## tetradymite-type Sb₂SeTe₂
PBEsol results
a-axis length: 4.181 Å
cell parameter along the c axis: 29.538 Å
expt.: a = 4.188, c = 29.937 Å (302 K, diffraction)

## CsCl-type AuTm (space group Pm3̄m)
r2SCAN+D4 results
a-axis length: 3.510 Å
expt.: a = 3.516 Å (CsCl type, 298 K)

## calcite-type gallium borate (space group R3̄c)
optB88-vdW results
a-axis length: 4.619 Å
cell parameter along the c axis: 14.313 Å
expt.: a = 4.571, c = 14.192 Å (single crystal, 293 K, single-crystal X-ray diffraction)

## CaO₆Sr₂W (space group P2₁/c)
LDA results
a-axis length: 5.660 Å
cell parameter along the b axis: 5.800 Å
cell parameter along the c axis: 9.854 Å
unit cell parameter beta: 125.17 °
expt.: a = 5.77, b = 5.854 Å (powder X-ray diffraction, on the paper's own axes)

## ytterbium hexaboride (space group Pm3̄m)
rev-vdW-DF2 results
a-axis length: 4.109 Å
expt.: a = 4.14 Å (cubic)

## cerium tritelluride (space group Cmcm)
LAK results
a-axis length: 4.486 Å
cell parameter along the b axis: 27.585 Å
cell parameter along the c axis: 4.454 Å
expt.: b = 26.02 Å (single crystal, X-ray diffraction, on the paper's own axes)

## erbium(III) chloride (space group C2/m)
PBE+D3 results
a-axis length: 6.776 Å
cell parameter along the b axis: 11.691 Å
cell parameter along the c axis: 6.378 Å
unit cell parameter beta: 110.62 °

## rhombohedral gallium trifluoride
optB86b-vdW results
a-axis length: 4.903 Å
cell parameter along the c axis: 13.266 Å
expt.: a = 5, c = 12.97 Å (VF3 type)

## rubidium cobalt fluoride (space group Pm3̄m)
LDA results
a-axis length: 3.997 Å
expt.: a = 4.141 Å

## lawsonite (CaAl₂Si₂O₇(OH)₂·H₂O) (space group Cmcm)
B3LYP results
a-axis length: 5.878 Å
cell parameter along the b axis: 8.902 Å
cell parameter along the c axis: 13.208 Å
expt.: a = 5.85, b = 8.79, c = 13.122 Å (295 K, diffraction, on the paper's own axes)

## CInTi₂ (space group P6₃/mmc)
PBEsol results
a-axis length: 3.108 Å
cell parameter along the c axis: 14.034 Å
expt.: a = 3.13, c = 14.06 Å (MAX phase)

## Laves phase Bi₂Rb
optB88-vdW results
a-axis length: 9.617 Å
expt.: a = 9.609 Å (C15)